Crystal & Symmetry & Case & Functional & Remark & Result & observed \\
\hline
O8 Si1 Ti1 Zr2 & Imm2 & lattice fixed to that of Zr$_{2}$TiGeO$_{8}$ & PBEsol0 & - & calculated minimum vertical band gap 4.625 eV & - \\
Al2 As5 B2 In1 & R3m & applied [11-20]–[0001] shear of +2.25% & hybrid DFT (HSE06) & - & calculated minimum vertical band gap 0.153 eV & - \\
Mg2CdZnSe4 & P-4m2 & - & DFT (PBEsol) & - & calculated minimum vertical band gap 1.549 eV & - \\
Hg1 O2 Rb2 & I4/mmm & - & HSE06@PBE & - & calculated minimum vertical band gap 3.699 eV & - \\
Lu1 N1 O2 Ti1 & I2$_{1}$2$_{1}$2$_{1}$ & lattice fixed to that of LaTiNO$_{2}$ & hybrid DFT (HSE06) & - & calculated minimum vertical band gap 2.764 eV & - \\
ordered Hg$_{0.5}$Zn$_{0.5}$S$_{0.5}$Se$_{0.5}$ & P3m1 & +2% biaxial strain parallel to (0001) & hybrid DFT (HSE06) & - & calculated minimum vertical band gap 0.849 eV & - \\
RbKZnSn & P21/m & +3.6% biaxial strain in the (001) plane, other dimensions held & DFT (r2SCAN) & - & calculated minimum vertical band gap 0.784 eV & - \\
I1 Li1 & P-3m1 & uniaxial strain ∥ [1-100]: -1% & HSE06+D3 & - & calculated minimum vertical band gap 5.232 eV; strain energy E$_{s}$ 0.138 meV/atom; σ$_{uniaxial}$ (tensile > 0) -0.121 GPa & unstrained I1 Li1 (NaCl structure, Fm-3m): band gap = 6.1 eV \\
In2 S1 Te2 & Imm2 & - & DFT (PBEsol) & - & calculated minimum vertical band gap 0.868 eV & - \\
Cl4 N1 Re1 & I4 & at 2 gigapascals & HISS & - & calculated minimum vertical band gap 2.393 eV & - \\
Cd1 O3 Sn1 Zn1 & P-3m1 & - & DFT (r2SCAN) & doubtful: the gap is so narrow that the bands may be crossed or inverted & calculated minimum vertical band gap 1.137 eV & - \\
chalcopyrite Ga$_{0.5}$Al$_{0.5}$N & - & +2.4% biaxial strain parallel to (100) & hybrid DFT (HSE06) & - & calculated minimum vertical band gap 3.961 eV & - \\
zircon-type ScVO$_{4}$ & - & - & HSEsol & - & calculated minimum vertical band gap 4.063 eV & optical gap = 3.49 eV (77 K, lowest band of the luminescence excitation spectrum) \\
LiAgO2 & Pmna & - & HSE12s+SOC & - & calculated minimum vertical band gap 3.026 eV & - \\
Al5 As5 Ga1 Sb1 & P3m1 & -1.5% biaxial strain parallel to (0001) & hybrid DFT (HSE06) & - & calculated minimum vertical band gap 1.019 eV; strain energy E$_{s}$ 5.589 meV/atom; mean in-plane stress σ$_{∥}$ (positive = tensile) -2.552 GPa & - \\
Mg2Zn3Te5 & Imm2 & - & hybrid DFT (HSE06) & - & calculated minimum vertical band gap 2.527 eV & - \\
RbScO2 & P63/mmc & +2% uniaxial strain along [1-100], other dimensions held & hybrid DFT (HSE06) & - & calculated minimum vertical band gap 5.485 eV; strain energy E$_{s}$ 3.962 meV/atom; σ$_{uniaxial}$ (tensile > 0) 4.251 GPa & - \\
Bi1 C2 O3 & C2/m & -1.6% biaxial strain parallel to (100) & HSE06+D3 & - & calculated minimum vertical band gap 3.830 eV; strain energy E$_{s}$ 3.874 meV/atom; mean in-plane stress σ$_{∥}$ (positive = tensile) -2.490 GPa & - \\
Cs1 F4 K1 O2 W1 & Cm & +1.5% biaxial strain parallel to (001) & hybrid DFT (HSE06) & - & calculated minimum vertical band gap 4.695 eV & - \\
Pb6 S1 Se5 & C2/m & +1% biaxial strain parallel to (100) & DFT (r2SCAN) & - & calculated minimum vertical band gap 0.687 eV & - \\
O7 Si2 Sr1 Zr1 & C2 & - & DFT (PBEsol) & - & calculated minimum vertical band gap 4.836 eV & - \\
Al2 Ga3 N4 P1 & Cm & +2% biaxial strain parallel to (010) & HISS & - & calculated minimum vertical band gap 1.635 eV; strain energy E$_{s}$ 11.90 meV/atom; mean in-plane stress σ$_{∥}$ (positive = tensile) 7.653 GPa & - \\
Be5 Cd1 S4 Te2 & P3m1 & - & r²SCANh & - & calculated minimum vertical band gap 2.147 eV & - \\
Mg1 O2 & Cmcm & - & r²SCAN0 & - & calculated minimum vertical band gap 6.259 eV & Mg1 O2 (Pa-3): optical gap = 4.41 eV (nanostructure, UV-Vis absorption) \\